DFT results

[hybrid DFT (HSE06)] W2Ni (Cmmm) (remark: without LO-TO splitting): highest zone-center phonon frequency = 228 cm-1
[DFT (PBEsol)] MgZnIn (F-43m, #216) (remark: without LO-TO splitting): highest zone-center phonon frequency = 207 cm-1
[DFT (r2SCAN)] ordered Sc0.5Al0.5N (P4/mmm, #123), +1.6% (001) biaxial strain, out-of-plane dimension fixed (remark: without LO-TO splitting): highest zone-center phonon frequency = 643 cm-1
[PET-MAD-S 1.6 (machine-learned potential)] TaTi5C3N3 (P4mm, #99) (remark: without LO-TO splitting): highest zone-center phonon frequency = 624 cm-1
[hybrid DFT (HSE06)] Mg3PbSe4 (Pmmm, #47) (remark: without LO-TO splitting): highest zone-center phonon frequency = 252 cm-1
[PET-OMat-S (machine-learned potential)] Pb3Ge2Si (P3m1, #156) (remark: without LO-TO splitting): highest zone-center phonon frequency = 274 cm-1
[hybrid DFT (HSE06)] LaAgZnAl2 (I-4m2) (remark: without LO-TO splitting): highest zone-center phonon frequency = 350 cm-1
[rVV10] InSb (P4/nmm, #129), constrained to the InBi lattice (remark: without LO-TO splitting): highest zone-center phonon frequency = 131 cm-1; vs observed: unstrained InSb (zinc blende, F-43m): highest zone-centre phonon = 180 cm⁻¹ (Raman spectroscopy)
[PET-OMat-S (machine-learned potential)] ordered Sn0.125Si0.875 (Cm, #8), +1.6% biaxial strain parallel to (001) (remark: without LO-TO splitting): highest zone-center phonon frequency = 481 cm-1
[PET-OMat-S (machine-learned potential)] Co4Zn (I4/m, #87), under 4 GPa pressure (remark: without LO-TO splitting): highest zone-center phonon frequency = 264 cm-1
[DFT (r2SCAN)] HfNbSi2O7 (C2, #5) (remark: without LO-TO splitting): highest zone-center phonon frequency = 1182 cm-1
[DFT (PBEsol)] OsIn3 (P42/mnm, #136) (remark: without LO-TO splitting): highest zone-center phonon frequency = 234 cm-1
[DFT (r2SCAN)] ZnSc2GeN4 (I-4) (remark: without LO-TO splitting): highest zone-center phonon frequency = 700 cm-1
[DFT (PBEsol)] Ba2SrHf3O9 (P-3m1) (remark: without LO-TO splitting): highest zone-center phonon frequency = 809 cm-1
[DFT (PBEsol)] Mg3Hf2TiIr3Ga3 (Imm2, #44), +1.2% biaxial strain parallel to (001) (remark: without LO-TO splitting): highest zone-center phonon frequency = 355 cm-1
[DFT (PBEsol)] Ag2CdGeS4 (I-4, #82), +1.5% biaxial strain parallel to (001) (remark: without LO-TO splitting): highest zone-center phonon frequency = 356 cm-1
[HSE06+D3(BJ)] SiSe2F5 (C2/m), +2.25% shear strain between [100] and [010] (remark: without LO-TO splitting): highest zone-center phonon frequency = 836 cm-1
[DFT (PBEsol)] CaZnSi2N4 (I-4, #82) (remark: without LO-TO splitting): highest zone-center phonon frequency = 889 cm-1
[vdW-DF2] VTe2 (P-3m1, #164) (remark: without LO-TO splitting): highest zone-center phonon frequency = 217 cm-1
[DFT (r2SCAN)] Mg3TaN3 (Cmcm), -1% biaxial strain in the (100) plane (remark: without LO-TO splitting): highest zone-center phonon frequency = 858 cm-1
[DFT (PBEsol)] CsPSSe2 (Immm), +0.8% uniaxial strain along [100] (remark: without LO-TO splitting): highest zone-center phonon frequency = 509 cm-1
[DFT (PBEsol)] Be2Zn3S4Se (I-4m2, #119) (remark: without LO-TO splitting): highest zone-center phonon frequency = 590 cm-1
[DFT (PBEsol)] TiVGe (P4/nmm, #129) (remark: without LO-TO splitting): highest zone-center phonon frequency = 324 cm-1
[hybrid DFT (HSE06)] Ba2ScO3F (P4/nmm, #129), ε_[001] = -0.8%, uniaxial (remark: without LO-TO splitting): highest zone-center phonon frequency = 609 cm-1